{"compound": "orthorhombic Pb₂Y", "space_group": "Cmcm", "system": "+0.75% (100) biaxial strain", "method": "PET-MAD-S 1.6 (machine-learned potential)", "volume [Å³ per atom]": 28.9, "experiment": "unstrained Pb2Y (Cmcm): volume = 27.77 Å³/atom (diffraction)"}
{"compound": "AlTi5", "space_group": "P-6m2", "system": "at 10 GPa", "method": "MACE-MPA-0 (machine-learned potential)", "volume [Å³ per atom]": 16.1}
{"compound": "Sc4S7O", "space_group": "Cm", "method": "GGA-PBEsol", "volume [Å³ per atom]": 18.0}
{"compound": "rhombohedral BiBr₆KNa₂", "space_group": "R3", "system": "-0.8% (0001) biaxial strain", "method": "HSE06", "volume [Å³ per atom]": 34.4}
{"compound": "ScPt2In", "space_group": "P4/mmm", "method": "GGA-PBEsol", "volume [Å³ per atom]": 17.3}
{"compound": "tetragonal AlCuMo₂", "space_group": "P4/mmm", "method": "LDA", "volume [Å³ per atom]": 13.9}
{"compound": "monoclinic TiS₂ (titanium disulfide)", "space_group": "C2/m", "method": "optB88-vdW", "volume [Å³ per atom]": 19.2, "experiment": "TiS2 (P-3m1): volume = 19.14 Å³/atom (diffraction)"}
{"compound": "tetragonal As₆Hf₄PbSi", "space_group": "I4̄2m", "method": "LDA", "volume [Å³ per atom]": 18.7}
{"compound": "graphite (C)", "space_group": "P63/mmc", "system": "+2% uniaxial strain along [1-100]", "method": "GFN1-xTB (tight binding)", "volume [Å³ per atom]": 8.7, "experiment": "unstrained C (P63/mmc): volume = 8.82 Å³/atom (diffraction)"}
{"compound": "BaAg3Pb", "space_group": "Fmm2", "method": "r²SCAN", "volume [Å³ per atom]": 27.1}
{"compound": "ZrPtO4", "space_group": "I41md", "method": "SevenNet-l3i5 (machine-learned potential)", "volume [Å³ per atom]": 12.4}
{"compound": "triclinic Ag₈GeSn₃", "space_group": "P1", "method": "SevenNet-l3i5 (machine-learned potential)", "volume [Å³ per atom]": 20.0}
{"compound": "rhombohedral Pb₂SeTe", "space_group": "R3̄m", "method": "LDA", "volume [Å³ per atom]": 29.8}
{"compound": "double perovskite Sr2AlTaO6", "space_group": "Fm-3m", "method": "r²SCAN+D3(BJ)", "volume [Å³ per atom]": 11.7}
{"compound": "Sr2H2O2ClBr", "space_group": "P3m1", "method": "OFR2", "volume [Å³ per atom]": 18.8}
{"compound": "rhombohedral Bi₂Ga₇P₂Sb₃", "space_group": "R3m", "method": "GGA-PBEsol", "volume [Å³ per atom]": 26.9}
{"compound": "Mn4Fe2AlPb", "space_group": "I4/mmm", "method": "GGA-PBEsol", "volume [Å³ per atom]": 12.9}
{"compound": "tetragonal RuTa₂V₂W", "space_group": "P4mm", "method": "GGA-PBEsol", "volume [Å³ per atom]": 15.0}
{"compound": "ScCdNi4", "space_group": "F-43m", "system": "-2% uniaxial strain along [001]", "method": "r²SCAN", "volume [Å³ per atom]": 13.1}
{"compound": "monoclinic BaSn₂Te₄Tl₂", "space_group": "C2/m", "system": "uniaxial strain ∥ [010]: +1.5%", "method": "GGA-PBEsol", "volume [Å³ per atom]": 34.7}
{"compound": "tetragonal Al₂CO (aluminum monoxycarbide)", "space_group": "I4̄2d", "method": "MACE-MPA-0 (machine-learned potential)", "volume [Å³ per atom]": 11.5}
{"compound": "orthorhombic Al₂O₅Sn", "space_group": "Cmcm", "method": "PET-MAD-S 1.6+D3(BJ) (machine-learned potential)", "volume [Å³ per atom]": 10.9}
{"compound": "La2NiSi3", "space_group": "Pmm2", "method": "MS-PBEl", "volume [Å³ per atom]": 20.9}
{"compound": "cubic La₃OSn", "space_group": "Pm3̄m", "method": "AM05", "volume [Å³ per atom]": 25.3}
{"compound": "tetragonal CaS₂Sn", "space_group": "P4/nmm", "system": "relaxed from P21/m", "method": "WC", "volume [Å³ per atom]": 23.2}
{"compound": "monoclinic NaTe", "space_group": "C2/m", "method": "GGA-PBEsol", "volume [Å³ per atom]": 29.8}
{"compound": "monoclinic Al₂In₃N₈Sc₃", "space_group": "P2/m", "system": "uniaxial strain ∥ [010]: -3%", "method": "r²SCAN", "volume [Å³ per atom]": 10.9}
{"compound": "tetragonal MoRh₂Zn", "space_group": "P4/mmm", "method": "HSE12+SOC", "volume [Å³ per atom]": 13.8}
{"compound": "KRbTe", "space_group": "F-43m", "method": "LDA", "volume [Å³ per atom]": 44.4}
{"compound": "hexagonal AlHf₂", "space_group": "P6₃/mmc", "method": "r²SCAN", "volume [Å³ per atom]": 19.7}
{"compound": "tetragonal Rb₂O (rubidium oxide)", "space_group": "P4₂/mnm", "method": "ωB97X", "volume [Å³ per atom]": 30.3, "experiment": "Rb2O (Fm-3m): volume = 25.52 Å³/atom (diffraction)"}
{"compound": "orthorhombic AlAsGaN", "space_group": "P222₁", "system": "+1% (010) biaxial strain", "method": "r²SCAN", "volume [Å³ per atom]": 16.2}